According to DFT-PBEsol, Ga2Al3As5 [R3m] has an average electron effective mass of 0.07 mₑ.

According to DFT-r2SCAN, CrGe$_{3}$La [P6$_{3}$/mmc] has a theoretical E$_{g}$ of 0.00 eV. In the lab, it shows a band gap of 0 eV (hexagonal, metallic, no gap).

At the PET-OMat-S (machine-learned potential) level, AuCu$_{2}$Sn [Fm-3m] shows a volume per atom of 16.2 Å³ per atom.

At the DFT-r2SCAN level, N$_{5}$NbTi$_{3}$Zr [I4mm] ((001) in-plane biaxial strain of -1.5%) shows a theoretical E$_{g}$ of 0.00 eV.

According to DFT-PBE, MgCr4S8 [R3m] (+4.5% uniaxial strain along [11-20]) has a mean density of states in a window of roughly ±0.4 eV centred on E$_{F}$ of 0.410 states/eV per atom, a spin polarization ratio near the Fermi energy of 88.32 %, a highest spin moment of any atom of 2.770 Bohr magnetons, a strain energy per atom of 8.280 meV atom⁻¹ and a σ (uniaxial, tension positive) of 3.084 GPa.

At the PBE+D3(BJ) level, trigonal Mo2ReS8W [P3m1] ((0001) biaxial strain, ε_∥ = +3.6%, ε_⊥ = 0) shows a mean density of states in a window of roughly ±0.4 eV centred on E$_{F}$ of 0.245 states/eV per atom, a spin polarization ratio near the Fermi energy of 14.93 %, a highest spin moment of any atom of 0.347 Bohr magnetons, a strain energy per atom of 26.76 meV atom⁻¹ and a mean in-plane stress σ$_{∥}$ (positive = tensile) of 7.019 GPa.

At the MACE-MPA-0 (machine-learned potential) level, ordered MnGa$_{0.5}$Al$_{0.5}$Ge [P4mm] (remark: without LO-TO splitting) shows a top zone-centre optical mode of 286 cm⁻¹.

At the vdW-DF-C09 level, Ni3Zn3Ge2 [Pmm2] shows a volume per atom of 12.8 Å³ per atom.

According to DFT-PBE, BiGa$_{2}$O$_{6}$Y [R3] has a volume per atom of 12.2 Å³ per atom.

According to DFT-PBE, ordered Si$_{0.5}$Sn$_{0.5}$ [P-6m2] (remark: doubtful: the gap is so narrow that the bands may be crossed or inverted) has a theoretical E$_{g}$ of 0.05 eV.

At the DFT (LDA) level, As$_{2}$Ru$_{2}$Sr [I4/mmm] shows a mean density of states in a window of roughly ±0.2 eV centred on E$_{F}$ of 0.326 states/eV per atom.

At the DFT-PBEsol level, CuPbPd$_{2}$ [P-6m2] (P = 4 GPa) shows a volume per atom of 16.5 Å³ per atom.

At the MACE-MPA-0 (machine-learned potential) level, Al$_{4}$C$_{5}$HfZr [R3m] shows a bulk modulus B$_{0}$ of 194 GPa.

At the DFT-PBEsol level, ordered Si$_{0.25}$Ge$_{0.75}$ [P3m1] ((0001) in-plane biaxial strain of +0.75%) (remark: doubtful: the gap is so narrow that the bands may be crossed or inverted) shows a theoretical E$_{g}$ of 0.11 eV.

At the DFT-PBEsol level, BaSrRu2O6 [Amm2] (-1.2% biaxial strain in the (001) plane) shows a volume per atom of 12.3 Å³ per atom.

According to DFT-PBE, Sc [Fm-3m] has a mean density of states in a window of roughly ±0.4 eV centred on E$_{F}$ of 1.871 states/eV per atom, a VRH shear modulus G of 21.69 GPa, a VRH-averaged elastic modulus E of 57.18 GPa, a structural energy difference ΔE relative to the hcp phase of 46.79 meV atom⁻¹, a Poisson's ratio (Hill) of 0.318 and a longitudinal acoustic velocity (polycrystalline average) of 5.189 km s⁻¹. As measured, Sc (P63/mmc) has a Poisson's ratio of 0.279 (polycrystal, 295 K) and a longitudinal speed of sound of 5.57 km/s. As measured, Sc (hexagonal, P63/mmc) has a shear modulus of 29.1 GPa and a Young's modulus of 74.4 GPa.